formula  space group  case  functional  remark  result  measured
SnTe$_{4}$Ti  No. 17  -  HSE  -  calculated E$_{gap}$ 0.0 eV  -
BCo  No. 194  -  PBEsol+DMFT  -  maximum long-time d-shell magnetic moment in the paramagnetic phase 0.021 Bohr magnetons; largest instantaneous d-shell magnetic moment 1.399 Bohr magnetons; quasiparticle mass enhancement 1.222  -
Cd$_{2}$S$_{3}$SeZn$_{2}$  No. 35  +2.4% uniaxial strain along [010]  r2SCAN0  -  calculated minimum direct band gap 3.131 eV  -
Ca3SbBrCl2  P4/mmm  -  r²SCAN  -  formation energy from the elements -2.1 eV per atom  -
AuPSr$_{2}$  No. 166  -  LDA  doubtful: it includes the strain energy of another functional's geometry  formation energy from the elements -0.8 eV per atom  -
Al$_{2}$CuW  No. 123  -  r²SCAN  -  electronic density of states near the Fermi level (within about 0.2 eV) 0.616 states/eV per atom; average Fermi velocity 3.813 10⁵ m/s; Hill shear modulus 76.51 GPa; E$_{Hill}$ 200.3 GPa; stiffness matrix element C11 222.6 GPa; stiffness matrix element C12 159.9 GPa  -
MnPPd$_{5}$  No. 123  -  PBEsol+SOC  -  electronic density of states near the Fermi level (within about 0.2 eV) 0.292 states/eV per atom; maximum local spin moment 3.919 Bohr magnetons; highest atom-resolved orbital moment m$_{L}$ in absolute value 0.010 Bohr magnetons  -
B19 AuTi  No. 51  +1.5% biaxial strain in the (001) plane, other dimensions held  GGA-PBEsol  -  magnetic moment per atom 0.3 Bohr magnetons per atom  -
As$_{2}$GeZn  No. 115  -  r²SCAN  -  lowest optical phonon frequency at Γ (imaginary shown as negative) 74.18 1/cm; orientation-averaged phonon thermal conductivity at 300 K 25.58 W m⁻¹ K⁻¹; phonon thermal conductivity κ$_{ph}$ in the plane normal to c at 300 K 27.01 W m⁻¹ K⁻¹; phonon thermal conductivity along the c-axis at 300 K 22.71 W m⁻¹ K⁻¹; mean κ$_{lat}$ of the monoisotopic crystal at T = 300 K 26.70 W m⁻¹ K⁻¹  As2GeZn (I-42d): thermal conductivity 11 W/(m K) (300 K)
Cd$_{6}$Se$_{5}$Te  No. 157  -  r²SCAN  -  orientation-averaged phonon thermal conductivity at 300 K 4.905 W m⁻¹ K⁻¹; phonon thermal conductivity κ$_{ph}$ in the plane normal to c at 300 K 4.797 W m⁻¹ K⁻¹; phonon thermal conductivity along the c-axis at 300 K 5.123 W m⁻¹ K⁻¹; mean κ$_{lat}$ of the monoisotopic crystal at T = 300 K 4.967 W m⁻¹ K⁻¹  -
AuCdCs$_{2}$I  No. 129  at 6 GPa  GGA-PBEsol  -  atomic volume 31 Å3/atom  -
delafossite CuO$_{2}$Sc  No. 166  +0.5% biaxial strain in the (11-20) plane  MACE-MPA-0 (machine-learned potential)  -  E$_{strained}$ − E$_{unstrained}$ 0.594 meV/atom; average in-plane stress (tensile positive) 1.443 GPa  -
FNa$_{3}$O$_{4}$  No. 139  -  SevenNet-l3i5 (machine-learned potential)  -  atomic volume 12 Å3/atom  -
Ge$_{7}$Sn  No. 146  -  GGA-PBEsol  -  atomic volume 22 Å3/atom  -
Cu$_{4}$InMn  No. 216  +2% uniaxial strain along [110]  GGA-PBEsol  without LO-TO splitting  ω$_{max}$(Γ) 342 1/cm  -
Al$_{2}$In$_{2}$Sc$_{3}$Zr  No. 107  -  TPSS  -  calculated E$_{gap}$ 0.0 eV  -
Cs$_{3}$Nb$_{2}$O$_{8}$Y  No. 164  -  r²SCAN  -  atomic volume 21 Å3/atom  -
CsLuO$_{2}$  No. 166  -  GGA-PBEsol  -  lowest optical phonon frequency at Γ (imaginary shown as negative) 50.02 1/cm; ε$_{∞}$ (isotropic average) 4.304; orientation-averaged phonon thermal conductivity at 300 K 6.153 W m⁻¹ K⁻¹; phonon thermal conductivity κ$_{ph}$ in the plane normal to c at 300 K 7.263 W m⁻¹ K⁻¹; phonon thermal conductivity along the c-axis at 300 K 3.933 W m⁻¹ K⁻¹; mean κ$_{lat}$ of the monoisotopic crystal at T = 300 K 6.154 W m⁻¹ K⁻¹  -
MgAu2SnSSe3  Cm  -  PET-OMat-S (machine-learned potential)  without LO-TO splitting  ω$_{max}$(Γ) 313 1/cm  -
IrMoSr  No. 129  -  HSE  -  calculated E$_{gap}$ 0.0 eV  -
CdNa$_{2}$S$_{2}$  No. 156  -  SOGGA  -  formation energy from the elements -0.8 eV per atom  -
SrInSn  P63mc  -  r²SCAN  -  atomic volume 30 Å3/atom  -
F$_{6}$ReSr  No. 148  -  r²SCAN  -  magnetic moment per atom 0.4 Bohr magnetons per atom  -
Li$_{2}$PbS$_{3}$  No. 44  on the lattice of Li2SnS3  GGA-PBEsol  without LO-TO splitting  ω$_{max}$(Γ) 419 1/cm  -
Pb2SnSSe2  P-3m1  -  GGA-PBEsol  -  lowest optical phonon frequency at Γ (imaginary shown as negative) 47.28 1/cm  -
N$_{2}$PW$_{3}$  No. 155  -  PET-OMAD-S (machine-learned potential)  -  Debye temperature Θ$_{D}$ from the average sound velocity 329.6 K  -
Cs3RbAu2P2  Pm  -1.5% biaxial strain in the (001) plane  r2SCAN0  -  calculated minimum direct band gap 2.227 eV  -
B$_{2}$BaGeO$_{6}$  No. 148  -  TM  -  calculated E$_{gap}$ 4.4 eV  -
L12 Ag$_{3}$In  -  +1% uniaxial strain along [111], other dimensions held  HISS  without LO-TO splitting  ω$_{max}$(Γ) 144 1/cm  -
S$_{3}$Se$_{3}$TiZr$_{2}$  No. 156  on the lattice of HfZr2S3Se3  r2SCAN+D3(BJ)  -  mean nearest-neighbor separation 2.575 Å; Ti-site bond length averaged over the 6 nearest neighbours 2.542 Å  -
Br$_{2}$Cd$_{3}$ClSb  No. 6  -  MACE-MPA-0 (machine-learned potential)  -  bulk modulus B 13 GPa  -
InMgSc$_{2}$  No. 225  -  r2SCAN-L  -  atomic volume 22 Å3/atom  -